Simulation summary

Q: What does PET-MAD-S 1.6 (machine-learned potential) give for Na₃AsP₂H₁₈ (P3̄m1) ((101̄0) biaxial strain, ε = +1.5%)?
A: The cell volume per atom is 9.3 A^3/atom.

Q: What does DFT-PBEsol give for NiFeN (P4/mmm)?
A: The magnetization M is 0.76 Bohr magnetons per atom.

Task: estimate the SevenNet-l3i5 (machine-learned potential) result for SiSn (P3m1).
Answer: cell volume per atom 28.1 A^3/atom

Task: estimate the PBE+D3 result for AlBNAs (P6̄m2) ((0001) biaxial strain, ε = +0.5%).
Answer: cell volume per atom 15.8 A^3/atom

Q: What does DFT (LDA) give for alpha-quartz silica (P3₂21) (remark: doubtful: it includes the strain energy of another functional's geometry)?
A: The enthalpy of formation is -3.04 eV/atom.
As measured, SiO2 (P3221) has a formation enthalpy of -910.9 kJ/mol (298 K, Kubaschewski thermochemical tables).

Q: What does rev-vdW-DF2 give for ilmenite cadmium metastannate (R3̄)?
A: The calculated E_g^dir is 1.126 eV.
Measurements on it find a band gap of 3.07 eV (ilmenite).

Q: What does DFT (LDA) give for NiPd₄Pt₃Si₈ (Pm) (ε_[100] = -1.5%, uniaxial)?
A: The cell volume per atom is 14.1 A^3/atom.

Task: estimate the DFT-r2SCAN result for Ta2NbC3 (P-3m1).
Answer: calculated band gap 0.00 eV